We ran r²SCAN on MgTaO in R-3m and found that its atomic volume is 12.7 A^3/atom.
When AsBi₂Zr₅ in Pnma (non-spin-polarized) is calculated with r²SCAN+rVV10, the atomic volume is 22.2 A^3/atom.
We ran r²SCAN on BW in I4₁/amd and found that its atomic volume is 14.6 A^3/atom.
When Cu₂MgS₅Y₂ in Cmcm is calculated with r²SCAN+rVV10, the atomic volume is 18.4 A^3/atom.
When Li2FeF4 in I4/m is calculated with r²SCAN+U, the atomic volume is 14.1 A^3/atom.
When CsCl-type SbTh is calculated with r²SCAN, the atomic volume is 29.1 A^3/atom. When SbTh (Fm-3m) is measured, the volume is 31.52 Å³/atom (diffraction).
When AgBaTa in P6₃/mmc is calculated with r²SCAN, the atomic volume is 31.6 A^3/atom.
When C₃Mn₄Sc in P4/mmm is calculated with r²SCAN, the atomic volume is 10.3 A^3/atom.
We ran r²SCAN on BaTe₆WY₂ in Pm and found that its atomic volume is 36.1 A^3/atom.
We ran r²SCAN+U on FeIn2AlO6 in Pmmn and found that its atomic volume is 11.3 A^3/atom.
We ran r²SCAN+U on Cu₄O₄V in P2₁/c and found that its atomic volume is 11.5 A^3/atom.
When LaN₃W₂ in I-4m2 is calculated with r²SCAN, the atomic volume is 14.5 A^3/atom.
When CaGa₂GeN₄ in I-42m (non-spin-polarized) is calculated with r²SCAN, the atomic volume is 12.4 A^3/atom.
We ran r²SCAN on CTaTi₂ in P2₁/m (non-spin-polarized) and found that its atomic volume is 14.7 A^3/atom.
We ran r²SCAN on NaSmS2 in R-3m and found that its atomic volume is 23.7 A^3/atom.
We ran r²SCAN on Cu₃Si₃Ti in P6/mmm and found that its atomic volume is 14.8 A^3/atom.